NbCoCu in Imma, +1.6% biaxial strain in the (001) plane | r²SCAN | calculated bandgap: 0.00 eV
HfO2 in P-3m1 | HSE | calculated bandgap: 6.15 eV [measured: HfO2 (amorphous): band gap = 5.7 eV (electron energy loss spectroscopy)]
Ba3ZrTi2O9 in Amm2 | PBE0 | calculated bandgap: 4.37 eV
WMoSe2Te2 in P-6m2 | HSE06@PBE (remark: doubtful: the step to a band edge, which was taken from another method's bands, may not hold here) | calculated bandgap: 1.21 eV
Sn3ZnO4 in Pmm2, +3% biaxial strain in the (001) plane | PBE+D3 | calculated bandgap: 1.11 eV
ScGaO3 in C2/m, +3.38% shear strain between [001] and [010] | LDA | calculated bandgap: 3.35 eV
BaSrHf2S6 in P-6m2 | GGA-PBEsol | calculated bandgap: 0.00 eV
C in Fd-3m, -1% biaxial strain in the (001) plane | r²SCAN | calculated bandgap: 4.20 eV [measured: C (diamond, Fd-3m): band gap = 5.45 eV (undoped)]
Ge5Sn in I-4m2 | r²SCAN | calculated bandgap: 0.00 eV
CsGeI2Br in Pmmm, +1.6% biaxial strain in the (001) plane | GGA-PBE | calculated bandgap: 1.58 eV
AgBiNCl in R3m, at 1 GPa | rev-vdW-DF2 | calculated bandgap: 0.72 eV
Ga2Ge2O7 in Fd-3m, on the lattice of In2Ge2O7 | GGA-PBE | calculated bandgap: 0.00 eV
Al8Te2Se3S3 in Cm, -0.75% biaxial strain in the (100) plane | PBE0@PBE | calculated bandgap: 2.48 eV
Zn2PI in R3m, at 0.5 GPa | revPBE | calculated bandgap: 1.02 eV
zinc-blende SiGe in F-43m | GW (G0W0@PBE) | calculated bandgap: 1.03 eV [measured: Si0.5Ge0.5 (alloy, amorphous): optical gap = 1.43 eV (film, hydrogenated a-Si,Ge:H, about 50 at.% Ge, magnetron sputtered, Tauc plot)]
Bi2O3 in Fd-3m, +0.5% biaxial strain in the (111) plane | HSE06@PBE | calculated bandgap: 3.90 eV [measured: Bi2O3 (P21/c): optical gap = 2.79 eV (at an unstated temperature, by diffuse reflectance, on a powder of microrods)]